At the r²SCAN+D3(BJ) level, CuAuLa2 [Pmc2_1, no. 26] shows a ΔH_f of -0.50 eV per atom.
At the optB88-vdW level, Co6GaAl5 [Cmmm] shows a DOS within ~0.4 eV of E_F of 0.521 states/eV per atom.
According to DFT (PBEsol), Al3Cu8 [C2/m, no. 12] has a ΔH_f of -0.20 eV per atom.
At the DFT (r2SCAN) level, BaSi7P10 [P1, no. 1] (+1.6% (001) biaxial strain, out-of-plane dimension fixed) (remark: doubtful) shows a hole effective mass (harmonic mean over directions) of 1.331 m0.
At the HLE17 level, moissanite-6H (SiC) shows a strong-absorption edge at α = 10 × 10⁴ cm⁻¹ of 5.391 eV, a reflectance at 589 nm of 19.11 %, a real refractive index (589 nm) of 2.553, an extinction coefficient at 589 nm of 0.000, a real refractive index (193 nm) of 3.939 and an extinction coefficient at 193 nm of 0.889. Measurements on it find a refractive index of 2.67 (α, 6H).
At the hybrid DFT (HSE06) level, Au2CoMgB [P4/mmm, no. 123] shows a calculated energy gap of 0.00 eV.
According to AM05+U+SOC, UPSe [P4/nmm] has a DOS within ~0.2 eV of E_F of 0.362 states/eV per atom, a largest single-site spin moment (m_max) of 1.490 μ_B and a maximum on-site orbital magnetic moment (absolute value) of 3.408 μ_B. In experiments on it, the ordered moment is 1.35 μB (for U, 4 K, neutron powder diffraction).
According to DFT (r2SCAN), ZrBaN2 [P4/nmm, no. 129] has a calculated energy gap of 1.45 eV. Measurements on it find a band gap of 1.97 eV (polycrystal, optical absorption edge).